Calculated properties

Compound & Space group & Case & Functional & Remark & Result & lab value \\
\hline
Zn2AuInTe4 & I-42m & (110) surface & r2SCAN & - & E$_{surf}$ 0.26 J/m2 & - \\
TaS2 & P63mc & - & r²SCAN, from the optical spectrum & - & Drude plasma frequency 2.95 eV & TaS2 (P63/mmc): plasma energy = 2.98 eV (roughly, in the basal plane, from the integrated optical conductivity, on a single crystal) \\
PbSe$_2$ & I4/mcm & - & HSE06 & without spin-orbit coupling & calculated band gap 0.13 eV & - \\
TiV$_4$WSi$_2$ & P$\bar{4}$m2 & - & r2SCAN & - & magnetic moment per atom 0.00 μ_B/atom & - \\
MnP-type RuAs & - & - & r2SCAN & - & rms group velocity of electrons at the Fermi energy 3.49 10⁵ m/s & - \\
Ni$_3$In$_2$Ga & P$\bar{6}$m2 & - & r2SCAN & - & shear modulus 61 GPa; Young's modulus 157 GPa & - \\
FeB-type HfB & Pnma & - & r2SCAN & - & calculated band gap 0.00 eV & HfB (cubic, Fm-3m): band gap = 0 eV (a metal, no gap) \\
Na$_3$BaCa$_3$ & P$\bar{6}$m2 & start: r²SCAN & G₀W₀@r²SCAN & - & inelastic lifetime τ of 2 eV electrons in the G0W0 approximation 2.9 fs; electron IMFP at 2 eV (G0W0) 0.5 nm; quasihole lifetime at 2 eV from one-shot GW 1.4 fs; inelastic scattering length of holes at 2 eV in the G0W0 approximation 0.8 nm; electron IMFP at 5 eV (G0W0) 0.2 nm & - \\